Computed values

Formula  Space group  measured  Method  Volume [Å³/atom]
Ti-Nb-In compound Ti$_4$NbIn$_3$  I4/mmm  -  r2SCAN+rVV10  18
PtCu$_2$Y$_2$Sr$_2$BaO$_{10}$  C2/m  -  r2SCAN+U  14
La$_8$Ge$_5$Te  I$\bar{4}$  -  r²SCAN  30
Fe$_3$ZnCa$_4$Si$_8$O$_{24}$  P2  -  r²SCAN  11
Pt$_2$AlO$_6$ (platinum aluminum oxide)  P4$_2$/mnm  -  r²SCAN  10
stannite SnMgCu$_2$Se$_4$  -  -  r2SCANh  24
Li2CdAl  Pmma  -  r²SCAN  17
zircon-type VLuO$_4$  I4$_1$/amd  volume 12.80 Å³/atom (298 K, diffraction)  HSE06+D3  13
HfZr3  P63/mmc  -  r²SCAN  23
GaNb3N4  Pm-3m  -  GGA-PBEsol  11
ScHf$_5$N$_3$ (scandium hafnium nitride)  C2/m  -  r²SCAN  15
KTa$_3$S$_6$ (potassium tantalum sulfide)  P$\bar{6}$2m  -  r²SCAN  24
RbCuZrTe3  P21/m  -  r²SCAN  32
Zr9W4Fe  P63/mmc  -  r²SCAN  20
CaTe  F-43m  CaTe (Fm-3m): volume 31.93 Å³/atom (diffraction)  HSE06  45
La$_2$GeTe$_4$  I$\bar{4}$2d  -  r2SCAN+rVV10  31